DFT results

With DFT (PBEsol), we obtain for LiInO2 (lithium indium oxide) (I4_1/amd, tetragonal) (at 10 GPa) a volume of 10.0 Å³/atom.
With WC, we obtain for SnPdCu2 (Fm-3m, cubic) a volume of 14.6 Å³/atom.
With PBE+D3(BJ), we obtain for ordered Sn0.5Si0.5S2 (P3m1, trigonal) a volume of 20.1 Å³/atom.
With DFT (r2SCAN), we obtain for AgAuCsCl3 (Ama2, orthorhombic) a volume of 30.9 Å³/atom.
With MEAM (force field), we obtain for Pd3Co7 (P3m1, trigonal) (-1% uniaxial strain along [1-100]) a volume of 12.3 Å³/atom.
Calculations on YNa2Te2F (Cmmm, orthorhombic) with DFT (r2SCAN) yield a volume of 28.5 Å³/atom.
Calculations on A15 IrNb3 with DFT (PBE) yield a volume of 17.2 Å³/atom. In the lab, it shows a volume of 16.89 Å³/atom (diffraction).
With DFT (PBE), we obtain for AlGa5N6 (Cm, monoclinic) a volume of 11.6 Å³/atom.
Calculations on Si4CSn3 (Pm, monoclinic) (+1.6% uniaxial strain along [100]) with MACE-MPA-0 (machine-learned potential) yield a volume of 22.4 Å³/atom.
Calculations on PtCoRuSi6 (Fmm2, orthorhombic) with DFT (PBE) yield a volume of 14.7 Å³/atom.
With DFT (LDA), we obtain for CuPt-ordered In2SbAs (R3m) a volume of 30.9 Å³/atom.
Calculations on SnZn2SiO6 (R3, rhombohedral) (+1% biaxial strain in the (11-20) plane) with DFT (LDA) yield a volume of 9.8 Å³/atom.